With PBEsol, we obtain for half-Heusler ZrNiSn [F-43m] (remark: doubtful) an average ε∞ of 21.65 and a long-wavelength refractive index n∞ averaged over polarisation directions of 4.653. In experiments on RbF (Fm-3m), the electronic permittivity is 1.86 (rocksalt, long-wavelength electronic) and the refractive index is 1.396 (cubic, at 589 nm). With PBEsol, we obtain for rock-salt RbF an average ε∞ of 2.144, a long-wavelength refractive index n∞ averaged over polarisation directions of 1.464 and a refractive index difference ne − no of 0.000. Experiment gives As2S2Se (amorphous) a refractive index of 2.55 (at 1550 nm). Calculations on As2S2Se [R-3m] with SOGGA (remark: doubtful) yield an average ε∞ of 23.49 and a long-wavelength refractive index n∞ averaged over polarisation directions of 4.847. Calculations on calcium hafnium tin oxide (Ca3HfSnO7) [I4mm] with AK13 yield an average ε∞ of 3.630, a long-wavelength refractive index n∞ averaged over polarisation directions of 1.905 and a refractive index difference ne − no of 0.050. With PBEsol, we obtain for magnesium mercury sulfide (MgHgS2) [P3m1] (remark: doubtful) an average ε∞ of 6.680 and a long-wavelength refractive index n∞ averaged over polarisation directions of 2.585. With HLE16, we obtain for scandium niobium oxide (ScNbO4) [Cmmm] (+0.8% axial strain in the [100] direction) an average ε∞ of 5.704 and a long-wavelength refractive index n∞ averaged over polarisation directions of 2.388. When unstrained BaTiSe3 (P31c) is measured, the refractive index is 3.2 (in the basal plane, polarised FTIR with ellipsometry). With PBEsol, we obtain for BaTiSe3 [P3m1] (+1.5% shear strain between [0001] and [11-20]) (remark: doubtful) an average ε∞ of 15.69 and a long-wavelength refractive index n∞ averaged over polarisation directions of 3.961. With SG4, we obtain for RbVN2 [Fd-3m] (remark: doubtful) an average ε∞ of 18.38 and a long-wavelength refractive index n∞ averaged over polarisation directions of 4.287. In experiments on Al0.75Ga0.25As (alloy, F-43m), the refractive index is 3.027 (film, at 1550 nm, m-line grating coupling). With PBEsol, we obtain for gallium aluminum arsenide (GaAl3As4) [P-43m] (remark: doubtful) an average ε∞ of 10.54 and a long-wavelength refractive index n∞ averaged over polarisation directions of 3.246. With PBEsol, we obtain for titanium iridium rhodium arsenide (Ti4IrRh3As4) [P-43m] (remark: doubtful) an average ε∞ of 18.58 and a long-wavelength refractive index n∞ averaged over polarisation directions of 4.311. Calculations on yttrium lithium oxide (YLiO2) [P63/mmc] with PBEsol yield an average ε∞ of 3.474, a long-wavelength refractive index n∞ averaged over polarisation directions of 1.864 and a refractive index difference ne − no of -0.236. With PBEsol, we obtain for magnesium cadmium zinc oxide (MgCdZn2O4) [Pm] (under biaxial strain of -1% in the (010) plane) (remark: doubtful: the k-mesh, or the interpolation on it, may be too coarse) an average ε∞ of 5.081. With PBEsol, we obtain for BeZnSeTe [Pmm2] (-3% biaxial strain parallel to (010), zero out-of-plane strain) (remark: doubtful) an average ε∞ of 7.692 and a long-wavelength refractive index n∞ averaged over polarisation directions of 2.773. Calculations on lead magnesium sulfide (Pb4MgS5) [I4] with PBEsol (remark: doubtful) yield an average ε∞ of 13.61 and a long-wavelength refractive index n∞ averaged over polarisation directions of 3.689. With PBEsol, we obtain for Cu3VS3Te [R3m] (remark: doubtful) an average ε∞ of 8.790 and a long-wavelength refractive index n∞ averaged over polarisation directions of 2.965. Calculations on cesium thallium selenide (CsTlSe) [P4/nmm] with PBEsol (remark: doubtful) yield an average ε∞ of 6.731 and a long-wavelength refractive index n∞ averaged over polarisation directions of 2.595. With PBEsol, we obtain for scandium indium selenide (ScInSe3) [P21/m] (remark: doubtful) an average ε∞ of 10.16 and a long-wavelength refractive index n∞ averaged over polarisation directions of 3.187. With AK13, we obtain for Na2Al2SeS3 [C2] an average ε∞ of 3.394 and a long-wavelength refractive index n∞ averaged over polarisation directions of 1.842. Calculations on UBi2O6 [P-3m1] with r2SCAN+D4 yield an average ε∞ of 7.035, a long-wavelength refractive index n∞ averaged over polarisation directions of 2.652 and a refractive index difference ne − no of -0.035. Calculations on potassium mercury oxide (KHgO) [C2/m] with PBEsol (remark: doubtful) yield an average ε∞ of 4.959 and a long-wavelength refractive index n∞ averaged over polarisation directions of 2.227. With PBEsol, we obtain for SnSi3O8 [C2] (under biaxial strain of +3% in the (001) plane) an average ε∞ of 2.429 and a long-wavelength refractive index n∞ averaged over polarisation directions of 1.559. Calculations on sodium magnesium cadmium phosphide (NaMg3CdP3) [Pmm2] with PBEsol (remark: doubtful) yield an average ε∞ of 8.734 and a long-wavelength refractive index n∞ averaged over polarisation directions of 2.955. With PBEsol, we obtain for Zn3Se2Te [I-4m2] (remark: doubtful) an average ε∞ of 8.155 and a long-wavelength refractive index n∞ averaged over polarisation directions of 2.856. Calculations on intermetallic CsRbAgBi [Amm2] with PBEsol (remark: doubtful) yield an average ε∞ of 7.888 and a long-wavelength refractive index n∞ averaged over polarisation directions of 2.808. Calculations on indium aluminum oxide (InAlO3) [R3c] with LDA yield an average ε∞ of 4.175, a long-wavelength refractive index n∞ averaged over polarisation directions of 2.043 and a refractive index difference ne − no of -0.065. Calculations on HgGa2O2Se2 [P1] with PBEsol (remark: doubtful) yield an average ε∞ of 7.793 and a long-wavelength refractive index n∞ averaged over polarisation directions of 2.792. Calculations on Pb3Te2Br2 [C2/m] with PBEsol (remark: doubtful) yield an average ε∞ of 11.05 and a long-wavelength refractive index n∞ averaged over polarisation directions of 3.324. As measured, unstrained RbCl (NaCl type, Fm-3m) has an electronic permittivity of 2.2 (infrared reflectivity oscillator fit). As measured, unstrained RbCl (rocksalt, Fm-3m) has a refractive index of 1.49 (single crystal). Calculations on rubidium chloride (RbCl) [Fm-3m] (in the KCl lattice) with PBEsol yield an average ε∞ of 2.570, a long-wavelength refractive index n∞ averaged over polarisation directions of 1.603 and a refractive index difference ne − no of 0.000. Calculations on gallium aluminum arsenide (GaAl5As6) [Pmm2] (under biaxial strain of +2.4% in the (001) plane) with PBEsol (remark: doubtful) yield an average ε∞ of 10.49 and a long-wavelength refractive index n∞ averaged over polarisation directions of 3.239. Calculations on YSc2InN4 [Pmmm] with PBEsol (remark: doubtful) yield an average ε∞ of 10.66 and a long-wavelength refractive index n∞ averaged over polarisation directions of 3.264. With PBEsol, we obtain for Sr2AsF [R-3m] (remark: doubtful) an average ε∞ of 6.511 and a long-wavelength refractive index n∞ averaged over polarisation directions of 2.552. With PBEsol, we obtain for Bi2S2Te [Immm] (remark: doubtful) an average ε∞ of 19.30 and a long-wavelength refractive index n∞ averaged over polarisation directions of 4.393.